Calculated properties

Calculations on In$_{7}$Ge$_{3}$ (P$\bar{3}$, No. 147) with DFT (r2SCAN) yield a ρ$_{calc}$ of 6.64 g cm⁻³, an atomisation energy per atom of 2.81 eV per atom and a total DOS at the Fermi energy of 0.32 per eV per atom.
Calculations on the (100) facet of CoSmSi$_{2}$ (Cmcm, No. 63) (no spin) with DFT (r2SCAN) yield a work function φ of 4.0 eV.
Calculations on Y2ZrGeSe6 (C2/m) with r²SCAN+rVV10 yield a ρ$_{calc}$ of 5.13 g cm⁻³, a decomposition energy ΔE$_{d}$ (compound minus competing phases) of 75 meV per atom and an atomisation energy per atom of 5.03 eV per atom.
With DFT (r2SCAN), we obtain for Ga$_{5}$Ge$_{2}$ (Cmc2$_{1}$, No. 36) a heat of formation of 0.0 eV per atom.
With DFT (r2SCAN), we obtain for Nb$_{2}$NiN$_{4}$ (Fd$\bar{3}$m, No. 227) a magnetic moment of 0.0 Bohr magnetons per atom.
As measured, Ni0.5Mn0.5Al (alloy, Pm-3m) has a saturation moment per atom of 0.385 μB (4 K, vibrating sample magnetometry). With DFT (r2SCAN), we obtain for Al$_{2}$NiMn (P4/mmm, No. 123) a site magnetic moment (max.) of 3.00 Bohr magnetons, a μ$_{0M}$ of 0.65 T, a magnitude of the spin polarisation of the Fermi-level density of states of 7 % and a ferromagnetic stabilization energy relative to the lowest competing magnetic order of 12 meV per magnetic atom.
With DFT (r2SCAN), we obtain for Fe4AlGeO8 (P213) a ρ$_{calc}$ of 5.20 g cm⁻³, a decomposition energy ΔE$_{d}$ (compound minus competing phases) of 45 meV per atom and an atomisation energy per atom of 5.36 eV per atom.
Calculations on Zr$_{6}$NS$_{5}$O$_{21}$F$_{15}$ (P1, No. 1) (start: HSE06) with GW (G0W0@HSE06) yield a computed band gap of 5.8 eV.
Calculations on MoGaCuO$_{5}$ (Pbcn, No. 60) with DFT (r2SCAN) yield a cell volume per atom of 11 Å³/atom.
With DFT (r2SCAN), we obtain for SnZn$_{3}$Ti$_{2}$ (P$\bar{6}$2m, No. 189) a magnetic moment of 0.3 Bohr magnetons per atom.
With DFT (r2SCAN), we obtain for Rh$_{3}$Co$_{2}$Fe$_{3}$ (Cmmm, No. 65) a shear modulus of elasticity of 65 GPa and a Young's modulus of 177 GPa.
With isotropic Eliashberg theory in PBEsol, we obtain for Cd$_{2}$Ti (P6/mmm, No. 191) an isotropic Migdal–Eliashberg critical temperature of 0.3 K.